| compound | space group | system | functional | average volume per atom [Å^3/atom] | measured |
|---|---|---|---|---|---|
| Nd2 Tl3 Zn3 | Pmmm, orthorhombic | biaxial ε∥ = +1.6%, (010) plane | GGA-PBE | 25.3 | - |
| TiTaCo3Al3 | P-4m2 | - | EAM (force field) | 14.6 | - |
| Pb4 Pt1 | P4/nbm, tetragonal | biaxial ε∥ = -2.25%, (100) plane | GGA-PBEsol | 25.9 | unstrained Pb4 Pt1 (P4/nbm): volume 26.55 Å³/atom (diffraction) |
| Ni1 Pd1 Ru1 Si6 | Imm2, orthorhombic | - | optB88-vdW | 15.3 | - |
| Al1 N2 Ti1 | Pmmn, orthorhombic | - | MACE-MPA-0 (machine-learned potential) | 9.1 | - |
| C1 Hf1 N1 Ti1 | P4/mmm, tetragonal | biaxial ε∥ = +1.5%, (001) plane | WC | 11.1 | - |
| CrFeNiCu | P4mm | - | MACE-MPA-0 (machine-learned potential) | 11.5 | - |
| N2 Ta1 Ti1 | P-6, hexagonal | biaxial ε∥ = -0.75%, (0001) plane | MACE-MPA-0 (machine-learned potential) | 10.6 | - |
| hcp silver | P63/mmc, hexagonal | - | PBE+rVV10L | 17.5 | volume 17.81 Å³/atom (diffraction) |
| Mo2 Ta1 W5 | Pm, monoclinic | biaxial ε∥ = -2%, (010) plane | EAM (force field) | 15.7 | - |
| Mo1 Si8 Ti1 Zr2 | P2, monoclinic | [100] axis strained uniaxially by +1% | GGA-PBE | 15.3 | - |
| SrZn2Sb2 | P-4m2 | - | GGA-PBE | 27.8 | SrZn2Sb2 (P-3m1): volume 27.06 Å³/atom (diffraction) |